| Compound | Space group | System | lab value | Theory | Remark | Result |
|---|---|---|---|---|---|---|
| Zn<sub>9</sub>PdRh<sub>2</sub> | P4/mmm | V<sub>Pd</sub><sup>0</sup> defect, 48-atom cell | - | HSE06 hybrid DFT | - | DOS near E<sub>F</sub> (about ±0.4 eV) 0.287 states/eV per atom |
| Fe3Ge | Pm-3m | - | ordered moment = 2.2 μB (for Fe, by magnetisation measurements) | HSE06 hybrid DFT | - | DOS near E<sub>F</sub> (about ±0.4 eV) 0.386 states/eV per atom; degree of spin polarisation around E<sub>F</sub> -41.86 %; maximum spin magnetic moment on a single atom 3.018 Bohr magnetons |
| Mg3Hf3Zr | P63/m | - | - | MS2 | - | DOS near E<sub>F</sub> (about ±0.4 eV) 0.835 states/eV per atom |
| Zn<sub>4</sub>Ag<sub>4</sub>Au<sub>5</sub> | P-1 | Au<sub>i</sub><sup>0</sup> defect, 26-atom cell | - | r²SCAN+SOC | doubtful: the cell, or its vacuum, may be too small for this result | DOS near E<sub>F</sub> (about ±0.4 eV) 0.248 states/eV per atom |